DFT results

We ran r²SCAN on In2AlN3 (P3m1) (-0.5% uniaxial strain along [0001]) and found that its elastic strain energy is 0.340 meV per atom and its uniaxial normal stress (compression negative) is -1.416 GPa. When Cd₅Ba (P6/mmm, No. 191) (on the lattice of BaAg5) is calculated with LDA, the calculated VBM–CBM gap is 0.00 eV. We ran LDA on B₃N₂P (I4̄m2, No. 119) and found that its K_0 is 280 GPa. We ran LDA on Zn₃Mg₃SSe₂Te₃ (Pm, No. 6) and found that its ΔE_mix vs. Pm Zn₆SSe₂Te₃ and Pm Mg₆SSe₂Te₃ is 10.54 meV per atom. We ran MS-B86bl on PdZr₂Sb₃ (P4̄m2, No. 115) and found that its DOS near E_F (about ±0.2 eV) is 0.531 states/eV per atom. When LaCuTe (P4/nmm) is calculated with PBEsol, the softest optical mode frequency at q = 0 (negative if unstable) is -47.08 cm^-1. When RbZn₄P₂Bi (R3̄m, No. 166) is calculated with PBEsol, the heat of formation is -0.15 eV/atom. We ran BEEF-vdW on SnTi₃ (Pm3̄m, No. 221) (-1.6% biaxial strain in the (001) plane) and found that its softest optical mode frequency at q = 0 (negative if unstable) is 142.9 cm^-1. We ran PBEsol on IrNa₄O₄ (C2/m, No. 12) and found that its net spin moment is 0.33 μ_B/atom. We ran PBEsol on IrAuSe₂ (R3̄m, No. 166) and found that its elastic Debye temperature θ_D is 201.1 K. We ran r²SCAN on B₃N₂As (I4̄m2, No. 119) (+2.25% uniaxial strain along [110]) and found that its a-axis lattice constant is 2.873 Å, its c-axis lattice parameter is 12.10 Å, its volumetric mass density is 4.505 g/cc, its mean nearest-neighbour (NN) spacing is 1.716 Å, its minimum distance from N to its nearest neighbors is 1.666 Å and its largest N–ligand distance in the first coordination shell is 1.671 Å. When In₃Hg₃As₂PSe₃ (Cm, No. 8) is calculated with HSE06, the calculated smallest direct gap is 0.354 eV. When Si₅C (P3m1, No. 156) is calculated with PBEsol, the DOS near E_F (about ±0.2 eV) is 0.141 states/eV per atom. When SnCu₂O₂ (C2/c, No. 15) (on the lattice of Cu2PbO2) is calculated with r²SCAN, the mean nearest-neighbour (NN) spacing is 1.931 Å and the average Sn-site bond length (4 nearest neighbors) is 2.303 Å. We ran PBEsol on dinickel boride (Ni₂B) (I4/mcm, No. 140) (at 8 GPa) and found that its softest optical mode frequency at q = 0 (negative if unstable) is 170.5 cm^-1. As measured, PtS2 (P-3m1) has a volume of 18.26 Å³/atom (diffraction). We ran PET-MAD-S 1.6+D3(BJ) (machine-learned potential) on platinum disulphide (PtS₂) (P6₃mc, No. 186) and found that its volume per atom is 18.9 Å3/atom. We ran vdW-DF3-opt1 on Cu₂Pt₂AsPS₄ (Cm, No. 8) (at 12 GPa) and found that its DOS near E_F (about ±0.2 eV) is 0.058 states/eV per atom. When AuCd (P4/mmm) is calculated with r²SCAN, the DOS near E_F (about ±0.2 eV) is 0.245 states/eV per atom, the ⟨v_F⟩ is 15.68 10⁵ m/s, the Drude plasma energy ħω_p averaged over directions is 9.144 eV, the bare in-plane plasma frequency ω_p,ab is 9.143 eV, the Drude plasma energy ħω_p along the c axis is 9.144 eV and the ρ_0λ averaged over transport directions is 9.272 10⁻¹⁶ Ω m². When Pb₂CaSrTeS₃ (Pm, No. 6) is calculated with PBEsol, the calculated VBM–CBM gap is 1.50 eV. In experiments on ZnTe (F-43m), the electronic permittivity is 7.28 (300 K). In experiments on ZnTe (cubic, F-43m), the refractive index is 2.7 (at 10600 nm). We ran PBEsol on ZnTe (P42/mnm) and found that its mean electronic dielectric constant ε_∞ is 8.344 and its orientationally averaged refractive index in the long-wavelength limit is 2.889. We ran HSE06+D3 on C₂H₆Zn (P2₁/c, No. 14) and found that its calculated smallest direct gap is 5.761 eV. We ran PBEsol on GaMg₂LiS₄ (I4̄2m, No. 121) and found that its K_0 is 51 GPa. We ran rVV10 on VF2Cl2 (P2/c) (at 6 GPa) and found that its spin polarisation in the vicinity of the Fermi level is 100 % and its largest on-site spin moment is 0.870 Bohr magnetons. When LaPdSi (I41md) (+2.25% uniaxial strain along [110], other dimensions held) is calculated with HSE06, the calculated VBM–CBM gap is 0.00 eV. We ran PBEsol on Al₄InSb₅ (Imm2, No. 44) and found that its hole effective mass (harmonic mean over directions) is 0.162 m₀, its Hill shear modulus is 27.20 GPa, its E_VRH is 69.37 GPa, its ν (Hill average) is 0.275 and its empirically predicted hardness H_V is 4.107 GPa. When W4GeSi7 (P4mm) is calculated with MACE-MPA-0 (machine-learned potential), the softest optical mode frequency at q = 0 (negative if unstable) is 115.4 cm^-1. When RuLaBa₂O₆ (R3̄, No. 148) (-1% uniaxial strain along [0001]) is calculated with HSE06 (remark: not the ground state), the net spin moment is 0.30 μ_B/atom. We ran r²SCAN on LuScB2O6 (R-3) and found that its heat of formation is -3.31 eV/atom. When CuAuCs₄As₂ (C2/m, No. 12) is calculated with r2SCAN+D3(BJ)-ATM (remark: without LO-TO splitting), the maximum zone-center phonon frequency (no LO-TO splitting) is 266 cm^-1. When Ru₂Zr₂Ca (I4/mmm, No. 139) is calculated with PBEsol, the softest optical mode frequency at q = 0 (negative if unstable) is 83.07 cm^-1. When CdPtW (P4/nmm, No. 129) (+3% biaxial strain in the (001) plane) is calculated with LDA (VWN), the DOS near E_F (about ±0.2 eV) is 0.563 states/eV per atom. We ran PBEsol on Pt4Ag3 (I4/mmm) and found that its DOS near E_F (about ±0.2 eV) is 0.993 states/eV per atom, its Hill shear modulus is 58.78 GPa, its E_VRH is 160.5 GPa, its elastic stiffness coefficient c11 is 337.8 GPa, its elastic stiffness coefficient c12 is 117.8 GPa and its elastic stiffness coefficient c13 is 161.4 GPa.